First-principles data

At the r2SCAN level, Sr4Ir2Pt2CN3 (Fmmm) shows a volumetric mass density of 8.610 g/cm3, a nearest-neighbor distance averaged over all atoms of 2.163 Å, a lattice parameter a of 7.518 Å, a lattice parameter b of 7.659 Å, a lattice parameter c of 15.80 Å and an avg. distance from N to its 2 NNs of 1.906 Å. At the EAM (force field) level, Fe₂WZr (P4/mmm) shows a lowest optical-branch frequency at the BZ center (negative for an imaginary mode) of 128.9 cm-1. According to PET-OMAD-S (machine-learned potential), CaBa₂SbBr₂Cl (P4/mmm) has an elastic tensor component C44 of 9.08 GPa, a Poisson's ratio νH in the Hill approximation of 0.269, a longitudinal sound velocity vl (polycrystalline) of 3.488 km/s, an aggregate shear-wave velocity VS of 1.961 km/s and an elastic-constant Debye temperature TD of 191.9 K. According to AM05, Rb5AuI4 (I4/mmm) (+0.5% biaxial strain in the (001) plane) has a cell volume per atom of 50.9 A^3/atom. At the r2SCAN+D3(BJ) level, AlB2-type ScB2 (P6/mmm) shows an electronic DOS in a window of about ±0.4 eV centered on the Fermi energy of 0.270 states/eV per atom, a Drude plasma energy ħω_p averaged over directions of 5.617 eV, an in-plane Drude plasma frequency of 5.752 eV, a c-axis Drude plasma frequency of 5.337 eV, a product of resistivity and electron mean free path, averaged over directions of 10.52 10⁻¹⁶ Ω m² and a resistivity–mean free path product in the basal plane of 9.869 10⁻¹⁶ Ω m². According to LDA, PtPdFe₂ (I4̄m2) (remark: doubtful: it includes the strain energy of another functional's geometry) has a ΔH_mix relative to FePt (I41/amd) and FePd (I41/amd) of -10.64 meV per atom. According to r2SCAN+D3(BJ), RbKSiF₂Cl₄ (Cm) (remark: doubtful) has a reciprocal of the direction-averaged inverse hole effective mass of 1.575 mₑ. According to PET-OMAD-S (machine-learned potential), InAl4P3Bi2 (R3m) (remark: without LO-TO splitting) has an ω_max(Γ) of 408 cm-1. According to r2SCAN, Al₂Bi₂BaO₇ (R32) ((0001)-plane biaxial strain: +1.5%, cell clamped out of plane) has a strain energy per atom of 3.982 meV per atom and a mean biaxial stress (tension positive) of 2.340 GPa. At the PBEsol level, Ca2Au2PSb (P3m1) (at 3 GPa) (remark: without LO-TO splitting) shows an ω_max(Γ) of 233 cm-1. According to HSE06, TaNO (I41md) (-4.5% biaxial strain in the (001) plane) has a computed band gap of 3.16 eV. Experimentally, unstrained TaNO (P21/c) has a band gap of 2.5 eV (approximate value). At the CAM-B3LYP level, InCdMoF₆ (P312) shows a computed band gap of 6.22 eV. According to r2SCAN, Ca₂N₂F (C2/c) (+1% isotropic strain within the (001) plane) has a lowest optical-branch frequency at the BZ center (negative for an imaginary mode) of 143.2 cm-1. According to PET-OMAD-S (machine-learned potential), Ru₃Ir (P6₃/mmc) has a ΔEf of -0.04 eV per atom. According to MACE-MPA-0 (machine-learned potential), Al₅Ru (P4/mmm) has a lowest optical-branch frequency at the BZ center (negative for an imaginary mode) of 71.59 cm-1. At the r2SCAN level, Al₄CuRh₃ (P4/mmm) (remark: without LO-TO splitting) shows an ω_max(Γ) of 403 cm-1. According to PET-OMAD-S (machine-learned potential), AgZn₂Nb (P4/mmm) has a ΔEf of -0.08 eV per atom. According to r2SCAN, ordered Si₀.₅Ge₀.₃Sn₀.₂ (R3m) has a lowest optical-branch frequency at the BZ center (negative for an imaginary mode) of 43.09 cm-1. At the r2SCAN level, Al₂Ga₂As₃Sb (C2) shows a ΔEf of -0.45 eV per atom. According to BEEF-vdW, TiRh2 (Cmmm) (+0.5% biaxial strain in the (001) plane) has an electronic DOS in a window of about ±0.2 eV centered on the Fermi energy of 0.734 states/eV per atom, a strain energy per atom of 0.541 meV per atom and a mean biaxial stress (tension positive) of 1.411 GPa. According to r2SCAN, tetragonal SiS₂ has a cell volume per atom of 22.3 A^3/atom. Experimentally, it has a volume of 21.34 Å³/atom (diffraction). According to r2SCAN, CuAl2-type NiTa₂ (-1.5% isotropic strain within the (001) plane) has a cell volume per atom of 15.1 A^3/atom. In the lab, unstrained NiTa2 (I4/mcm) shows a volume of 15.69 Å³/atom (diffraction). At the r2SCAN+D3(BJ) level, ordered Au₂Te₀.₅Se₀.₅ (P4mm) shows a volumetric mass density of 10.83 g/cm3, a nearest-neighbor distance averaged over all atoms of 2.565 Å, a lattice parameter a of 5.720 Å, a lattice parameter c of 4.660 Å and an avg. distance from Au to its 6 NNs of 2.775 Å. According to HISS, TaW4 (I4/m) has a computed band gap of 0.00 eV. According to PET-OMat-S (machine-learned potential), AlIn₃P₃As (Pmm2) has a ΔEf of -0.30 eV per atom. At the HSE06 level, ScSbTe (P4/nmm) shows a ΔEf of -0.92 eV per atom. According to HISS, SnCd₄SiO₈ (P2/m) has a bulk modulus of 176 GPa. According to rev-vdW-DF2, 2H-WS₂ ((0001)-plane biaxial strain: +2%, cell clamped out of plane) has a strain energy per atom of 12.36 meV per atom and a mean biaxial stress (tension positive) of 5.476 GPa. According to HSE06, D019 WCo3 (P63/mmc) (+1.5% biaxial strain in the (10-10) plane) (remark: doubtful) has a cell volume per atom of 11.8 A^3/atom. When unstrained WCo3 (P63/mmc) is measured, the volume is 11.69 Å³/atom (diffraction). At the PBEsol level, InAl2BN4 (P-42m) (remark: without LO-TO splitting) shows an ω_max(Γ) of 731 cm-1. At the HSE06 level, BaPdSiGe2 (I4mm) shows a cell volume per atom of 20.9 A^3/atom. At the r2SCAN level, ordered AlSb₀.₅As₀.₅ (P4/mmm) (uniaxial [110] strain of -1.2%) (remark: doubtful) shows a mean magnitude of the group velocity on the Fermi surface of 6.034 10⁵ m/s.